Calculated properties

* α-SnCN$_{2}$H$_{5}$I$_{3}$ in Amm2, +3% uniaxial strain along [010]: PBEsol+D3(BJ) average electron effective mass 0.19 m_e
* TiHfC2 in R-3m: PET-OMAD-S (machine-learned potential) cell volume per atom 11 Å³/atom
* HfWAl in P-6m2: PBE total DOS at the Fermi energy 0.425 states/eV per atom, average v$_{F}$ 5.949 10⁵ m/s
* GeSi$_{4}$C$_{5}$ in Cm, +1.5% uniaxial strain along [010]: RPBE+D3 calculated direct gap E$_{g}$,dir 2.119 eV
* Cs$_{4}$TlF$_{5}$ in C2/m: PBEsol (remark: without LO-TO splitting) highest Γ-point phonon frequency 225 cm-1
* Ru$_{3}$Co$_{2}$Cu in Pm, -1% uniaxial strain along [010]: PBE electronic density of states near the Fermi level (within about 0.2 eV) 1.299 states/eV per atom, spin polarisation near the Fermi level -19.43 %, max. atomic spin moment m$_{s}$ 1.380 μB, E(ε) − E(0) 1.101 meV/atom, σ (uniaxial, tension positive) -2.844 GPa
* lithium metatantalate (LiTaO$_{3}$) in P4/mbm: PBE cell volume per atom 12 Å³/atom; vs experiment: LiTaO3 (R3c): volume 10.57 Å³/atom (293 K, diffraction)
* SnSi$_{3}$Ge$_{4}$ in I$\bar{4}$2m: PBE cell volume per atom 24 Å³/atom
* SrPbZr2O6 in I-42m: MACE-MPA-0 (machine-learned potential) lowest ω$_{opt}$(Γ) (< 0 if imaginary) -91.66 cm-1
* HfCoNiSi$_{2}$ in P4/nmm: r²SCAN (remark: doubtful: it includes the strain energy of another functional's geometry) formation energy -0.7 eV/atom
* Nb$_{3}$VC$_{2}$ in P3m1: r2SCAN+D3(BJ) cell volume per atom 13 Å³/atom
* ScInO$_{3}$ in R3c, +0.5% biaxial strain in the (10-10) plane: HSEsol calculated band-gap energy 4.3 eV